* Pt2Ti [I41/amd]: MACE-MPA-0 (machine-learned potential) formation enthalpy -0.89 eV/atom
* Ti4SiC2N3 [R3m]: r2SCAN near-Fermi-level density of states (DOS, window half-width ≈ 0.2 eV) 0.364 states/eV per atom
* C10H6Tl2F4N4 [C2/m], at 3 GPa: DD-r²SCANH calculated E_gap 3.81 eV
* Ag2KRbCl6 [P-1], at 4 GPa: HSE06 calculated E_gap 0.00 eV
* Mn4NO [I41md]: PBEsol+SOC (remark: not the ground state) near-Fermi-level density of states (DOS, window half-width ≈ 0.4 eV) 0.962 states/eV per atom, maximum local spin moment 2.496 μ_B, maximum magnitude of the site-projected orbital moment 0.016 μ_B
* PdLa2As2 [P63/mmc], +1% biaxial strain in the (0001) plane: r2SCAN near-Fermi-level density of states (DOS, window half-width ≈ 0.2 eV) 0.148 states/eV per atom, strain energy 2.759 meV/atom, average in-plane stress (σ_xx + σ_yy)/2 (tensile > 0) 1.853 GPa
* V2TaHfO6 [R3], at 15 GPa: r2SCAN near-Fermi-level density of states (DOS, window half-width ≈ 0.2 eV) 0.313 states/eV per atom, DOS spin polarization near E_F 96.33 %, maximum local spin moment 2.308 μ_B
* scheelite-type LuVO4 [I41/a]: vdW-DF2 calculated E_gap 2.53 eV; vs expt.: LuVO4 (I41/amd): band gap 3.79 eV (normal-incidence reflectance maximum)
* Co4PdNi [Cm]: HSE06 (remark: doubtful: it includes the strain energy of another functional's geometry) formation enthalpy -0.09 eV/atom
* Sn3GaPt2Ca2 [Cm], at 0.5 GPa: PBEsol near-Fermi-level density of states (DOS, window half-width ≈ 0.2 eV) 0.319 states/eV per atom
* SnCN2 [P63/mmc]: r2SCAN lattice parameter a 3.891 Å, unit cell dimension c 10.02 Å, mass per unit volume 4.013 g/cm^3, average nearest-neighbour interatomic distance 1.570 Å
* Mg4CdS2Se3 [Imm2]: PET-OMAD-S (machine-learned potential) G_VRH 13.99 GPa, E_Hill 38.43 GPa, Poisson's ratio ν_H in the Hill approximation 0.373, speed of sound (longitudinal, polycrystalline) 4.522 km s⁻¹, transverse wave speed c_T in a polycrystalline solid 2.033 km s⁻¹, Debye temperature from elastic wave velocities 233.3 K
* PbO [Fm-3m]: MACE-MPA-0 (machine-learned potential) volume 18.3 A^3/atom; vs expt.: PbO (P4/nmm): volume 19.63 Å³/atom (78 K, diffraction)
* orthorhombic AlKO2, +1.6% biaxial strain in the (001) plane, other dimensions held: HSE06 calculated direct band gap 5.607 eV
* Au3AgSn3 [Cm], +1% biaxial strain in the (100) plane: r2SCAN near-Fermi-level density of states (DOS, window half-width ≈ 0.2 eV) 0.347 states/eV per atom, strain energy 1.107 meV/atom, average in-plane stress (σ_xx + σ_yy)/2 (tensile > 0) 0.724 GPa
* C3H6N6O5 [P21/c], at 3 GPa: TM (remark: doubtful) orientationally averaged effective hole mass (harmonic average) 6.325 m_e